First-principles data

Measurements on NbRh (P4/mmm) find a volume of 15.38 Å³/atom (diffraction).
Task: estimate the DFT (r2SCAN) result for NbRh (P4/mmm).
Answer: volume 15.6 Å^3/atom

Q: What does r2SCAN+rVV10 give for Mo2S3Te5Ti2 (No. 156)?
A: The volume is 23.4 Å^3/atom.

Task: estimate the SevenNet-0 (machine-learned potential) result for Cr2HfTaC2N2 (C2/m).
Answer: volume 10.1 Å^3/atom

Task: estimate the DFT (r2SCAN) result for Zr2MoGe2Si4 (C2) (at 6 GPa).
Answer: volume 15.3 Å^3/atom

Q: What does hybrid DFT (HSE06) give for Fe4MnNi2PdPt4 (No. 99)?
A: The volume is 13.8 Å^3/atom.

Q: What does DFT-PBEsol give for VIn3O6 (R3) (spins alternating (10-10) planes)?
A: The volume is 12.0 Å^3/atom.

Task: estimate the DFT-PBEsol result for intermetallic NbZrInAl (No. 99).
Answer: volume 18.8 Å^3/atom

Task: estimate the r2SCAN+D3(BJ) result for C2H6Hg2O6S2 (No. 15) (external pressure of 6 GPa).
Answer: volume 10.3 Å^3/atom

Task: estimate the DFT-PBEsol result for calcium orthovanadate (No. 12) (-2.25% uniaxial strain parallel to [010]).
Answer: volume 12.7 Å^3/atom

Q: What does r2SCAN+D3(BJ)-ATM give for monoclinic Cu2S3Si (No. 9) (biaxially strained by -1.5% in the (001) plane)?
A: The volume is 16.9 Å^3/atom.

When RbMnC3N3 (P21/c) is measured, the volume is 17.48 Å³/atom (293 K, diffraction).
Q: What does SevenNet-0 (machine-learned potential) give for RbMnC3N3 (Fm-3m)?
A: The volume is 16.0 Å^3/atom.

Task: estimate the DFT-PBEsol result for the gallium aluminum oxide Ga2Al3O8 (No. 12).
Answer: volume 9.8 Å^3/atom